ReHgO4Cl in C2/m, no. 12; r²SCAN+rVV10; abs(CQ) for Cl 46.8 MHz; highest Cl NQR frequency 23.5 MHz
Co3NiNaO8 in C2/m, no. 12; r²SCAN+U; abs(CQ) for Ni 5.87 MHz; highest Ni NQR frequency 2.93 MHz
Pt6NiMo in P4/mmm, no. 123; DFT-r2SCAN; abs(CQ) for Ni 50.9 MHz; highest Ni NQR frequency 25.4 MHz
Al3Zn2Ca2 in C2/m, no. 12; DFT-r2SCAN; abs(CQ) for Zn 8.53 MHz; highest Zn NQR frequency 2.51 MHz
RhSrSbO6 in P312, no. 149; DFT-r2SCAN; abs(CQ) for O 4.61 MHz; highest O NQR frequency 1.23 MHz
GeVSe3 in P2_1/m, no. 11; r²SCAN+rVV10; abs(CQ) for V 5.56 MHz; highest V NQR frequency 1.15 MHz
InPdRu2Sc4 in R-3m, no. 166; DFT-r2SCAN; abs(CQ) for Pd 25.3 MHz; highest Pd NQR frequency 7.59 MHz; electric field gradient (EFG) Vzz at indium nuclei -1.31 ×10²¹ V/m²; quadrupole asymmetry parameter for indium 0.00; abs(CQ) for In 24.4 MHz; highest In NQR frequency 4.07 MHz
Ba2CrHfO6 in I4/mmm; r²SCAN+U; abs(CQ) for Cr 28.9 MHz; highest Cr NQR frequency 14.5 MHz; electric field gradient (EFG) Vzz at hafnium nuclei -8.64 ×10²¹ V/m²; quadrupole asymmetry parameter for hafnium 0.00; abs(CQ) for Hf 704 MHz; highest Hf NQR frequency 151 MHz
ScCo2Ga in P4/mmm; DFT-r2SCAN; abs(CQ) for Co 22.0 MHz; highest Co NQR frequency 4.64 MHz; electric field gradient (EFG) Vzz at gallium nuclei 6.52 ×10²¹ V/m²; quadrupole asymmetry parameter for gallium 0.00; abs(CQ) for Ga 27.0 MHz; highest Ga NQR frequency 13.5 MHz
Ni9ScSb2 in P4/mmm, no. 123; DFT-r2SCAN; abs(CQ) for Sb 18.7 MHz; highest Sb NQR frequency 5.60 MHz
C10H13N5OS in C2, no. 5; r²SCAN+rVV10; abs(CQ) for S 37.6 MHz; highest S NQR frequency 19.4 MHz
Zn2Cs2Si8O19 in C2, no. 5; DFT-r2SCAN; abs(CQ) for Zn 15.1 MHz; highest Zn NQR frequency 4.19 MHz
AlB2-type chromium diboride in P6/mmm, no. 191; DFT-r2SCAN; abs(CQ) for B 0.545 MHz; highest B NQR frequency 0.273 MHz; vs experimental value: quadrupole coupling 0.57 MHz (for B, for ¹¹B, at room temperature, by nuclear magnetic resonance, on a powder)
BaCu2P2O8 in P-1, no. 2; r²SCAN+U; abs(CQ) for Cu 92.2 MHz; highest Cu NQR frequency 46.3 MHz; electric field gradient (EFG) Vzz at phosphorus nuclei -2.70 ×10²¹ V/m²; quadrupole asymmetry parameter for phosphorus 0.87
Ba(NO3)Cl in Pnma; DFT-r2SCAN; abs(CQ) for N 0.191 MHz; highest N NQR frequency 0.159 MHz; electric field gradient (EFG) Vzz at chlorine nuclei 0.50 ×10²¹ V/m²; quadrupole asymmetry parameter for chlorine 0.86; abs(CQ) for Cl 0.995 MHz; highest Cl NQR frequency 0.555 MHz
ScBiCa2O6 in P2_1/c, no. 14; DFT-r2SCAN; abs(CQ) for Bi 51.2 MHz; highest Bi NQR frequency 7.96 MHz; electric field gradient (EFG) Vzz at scandium nuclei 0.83 ×10²¹ V/m²; quadrupole asymmetry parameter for scandium 0.68; abs(CQ) for Sc 4.42 MHz; highest Sc NQR frequency 0.901 MHz
CuHf3O in Cmcm, no. 63; DFT-r2SCAN; abs(CQ) for O 0.626 MHz; highest O NQR frequency 0.174 MHz
Sn3CoSc in Cmmm, no. 65; DFT-r2SCAN; abs(CQ) for Co 20.8 MHz; highest Co NQR frequency 4.46 MHz
Pd3CaB in P2_1/m, no. 11; DFT-r2SCAN; abs(CQ) for B 0.358 MHz; highest B NQR frequency 0.200 MHz
PdMg2Ca in Cmcm, no. 63; DFT-r2SCAN; abs(CQ) for Mg 4.11 MHz; highest Mg NQR frequency 1.09 MHz; electric field gradient (EFG) Vzz at palladium nuclei -3.00 ×10²¹ V/m²; quadrupole asymmetry parameter for palladium 0.76; abs(CQ) for Pd 47.9 MHz; highest Pd NQR frequency 13.2 MHz
BaCrCl4 in C2/m; r²SCAN+U+rVV10; abs(CQ) for Cr 0.751 MHz; highest Cr NQR frequency 0.381 MHz; electric field gradient (EFG) Vzz at chlorine nuclei 7.90 ×10²¹ V/m²; quadrupole asymmetry parameter for chlorine 0.34; abs(CQ) for Cl 15.6 MHz; highest Cl NQR frequency 7.95 MHz
Cr2CuBaO8 in P-1, no. 2; r²SCAN+U; abs(CQ) for Cu 109 MHz; highest Cu NQR frequency 54.4 MHz; electric field gradient (EFG) Vzz at chromium nuclei 2.69 ×10²¹ V/m²; quadrupole asymmetry parameter for chromium 0.61; abs(CQ) for Cr 9.77 MHz; highest Cr NQR frequency 5.18 MHz
VMgAsO6 in P-31c, no. 163; DFT-r2SCAN; abs(CQ) for V 2.93 MHz; highest V NQR frequency 0.629 MHz; electric field gradient (EFG) Vzz at arsenic nuclei 0.135 ×10²¹ V/m²; quadrupole asymmetry parameter for arsenic 0.00; abs(CQ) for As 1.02 MHz; highest As NQR frequency 0.508 MHz
ZrTaTe4 in C2/m; r²SCAN+rVV10; abs(CQ) for Ta 1255 MHz; highest Ta NQR frequency 266 MHz